Computed values

compound  symmetry  case  theory  remark  result  experimental value
trigonal SnSi₂C₃  P3m1  point defect Si_Sn×, supercell of 54 atoms  mBJ  -  calculated largest eigenvalue gap in the neighborhood of the Fermi level 1.550 eV; calculated highest occupied to lowest unoccupied eigenvalue gap 1.550 eV  -
rhombohedral Pb₅S₃Se₂  R3̄m  -  DFT (PBEsol)  -  atomic volume 27 Å^3/atom  -
GeBi2Te4  R-3m  sheet, 2 layers  r²SCAN+rVV10  -  EA 4.1 eV  -
MgMoO4  Cmcm  -  SevenNet-l3i5 (machine-learned potential)  -  bulk elastic modulus 55 GPa  -
zinc blende boron phosphide  -  (110) surface, 11.3 Å thick layer  PET-MAD-S 1.6 (machine-learned potential)  -  E_surf 2.1 J/m^2  -
antifluorite lithium sulphide  Fm3̄m  (111) surface, 13.2 Å thick layer  revPBE+D3(BJ)  -  ionization potential (IP) 4.6 eV  -
cubic SnSi₃Ge₄  P4̄3m  -  LDA+SOC  doubtful: it includes the strain energy of another functional's geometry  mixing energy relative to SiGe and SnGe in the F4̄3m structure 35.29 meV per atom  -
rhombohedral MgZn₃O₄  R3̄m  (112̄0) surface, 6.1 Å thick layer  HSE03  -  ionization potential (IP) 5.8 eV  -
monoclinic MgZnCdHgSe₄  Pm  -  DFT (PBE)  -  avg. distance from Cd to its 4 NNs 2.678 Å; avg. distance from Zn to its 4 NNs 2.510 Å  -
hexagonal Cr₃Ge₂  P6̄m2  -  DFT (PBEsol)  -  DOS within ~0.4 eV of EF 0.786 states/eV per atom  -
monoclinic MnFe₂Ni₃  P2/m  (001) surface, 6.1 Å thick layer  DFT-LDA  -  DOS within ~0.2 eV of EF 1.053 states/eV per atom; spin polarization around the Fermi energy -45.38 %; maximum atom-resolved spin moment 3.196 μB  -
Hf2Ta3NbN6  P-6m2  neutral Ta-on-Hf antisite, 48-atom cell, from the pure elements  r2SCAN meta-GGA  doubtful: it includes the strain energy of another functional's geometry  defect formation energy 1.1 eV  -
BiSI  Pnma  (010) surface, 6.2 Å film  r2SCAN meta-GGA  -  ionization potential (IP) 5.8 eV  BiSI (Pnma): ionisation energy = 6.1 eV (approximate; BiOI contamination observed on sample surface)
rhombohedral lutetium oxyfluoride  R3̄m  -  LAK  doubtful: it includes the strain energy of another functional's geometry  formation energy from the elements -4.2 eV per atom  -
GeCrTe3  R-3  -  LDA+U  -  magnetization M 0.6 μ_B/atom  saturation moment per atom = 0.6 μB (layered van der Waals honeycomb, single crystal, 2 K, isothermal magnetization)
C1b MnPtSb  -  (110) surface, 4.4 Å thick layer  DFT (PBE)  -  electron work function 4.4 eV  -
cubic chromium monosilicide  P2₁3  (001) surface, 6.8 Å thick layer  DFT (PBEsol)  doubtful  DOS within ~0.2 eV of EF 0.901 states/eV per atom  -
trigonal H₂FeO₂  P3̄m1  two-dimensional structure, 2 layers thick  HSE03  -  maximum atom-resolved spin moment 3.688 μB  -
rhombohedral ZnCdTi₂O₆  R3  point defect Vac_Zn×, 40-atom host supercell, chemical potentials taken from the elemental phases  MACE-MPA-0 (machine-learned potential)  -  defect formation energy 4.0 eV  -
rhombohedral PbCdSSe  R3m  (112̄0) surface, 4.2 Å thick layer  HSE06 hybrid DFT  -  ionization potential (IP) 5.6 eV  -
Si3GeCSn  Cm  -  PET-OMat-S (machine-learned potential)  -  transverse acoustic velocity vT in polycrystalline form 3.033 km s⁻¹; θD from elastic constants 376.6 K  -
orthorhombic TiSnO₄  Cmmm  (010) surface, 10.1 Å thick layer  HSE06 hybrid DFT  -  EA 5.2 eV  -
CuZnS4  P21/c  (001) surface, 8.9 Å film  DFT (PBE)  -  E_surf 0.2 J/m^2  -
Fe4SeTe3  Fmm2  -  DFT (PBE)  -  atomic volume 23 Å^3/atom  -
monoclinic Ti₂GeSi₃  C2  (100) surface, 4.2 Å thick layer  DFT (PBE)  -  electron work function 4.2 eV  -
trigonal Au₅CuSn₆  P3̄m1  -  PW91  doubtful  DOS within ~0.4 eV of EF 0.330 states/eV per atom  -
orthorhombic TaWMo  Fmm2  -  DFT (PBE)  -  DOS within ~0.2 eV of EF 0.477 states/eV per atom; average electron speed at the Fermi level 7.843 10⁵ m/s  -
rock salt calcium selenide  -  (001) surface, 8.8 Å thick layer  r2SCAN meta-GGA  -  EA 2.3 eV  CaSe (Fm-3m): electron affinity = 2.32 eV (temperature dependence of conductivity and thermionic emission)
Ge5SSeTe3  Cm  -  SevenNet-l3i5 (machine-learned potential)  -  formation energy from the elements -0.1 eV per atom  -
δ′-LiAl₃  Pm3̄m  (111) surface, 11.6 Å thick layer  r2SCAN meta-GGA  -  E_surf 0.8 J/m^2  -
monoclinic RbAgHfTe₃  P2₁/m  (010) surface, 12.5 Å thick layer  HSE06 hybrid DFT  -  EA 3.5 eV  -
rhombohedral copper gallium telluride  R3m  -  vdW-DF-cx  doubtful: the average over energy may be far from the value at the Fermi level itself, and can even change the other way  DOS within ~0.4 eV of EF 0.196 states/eV per atom  -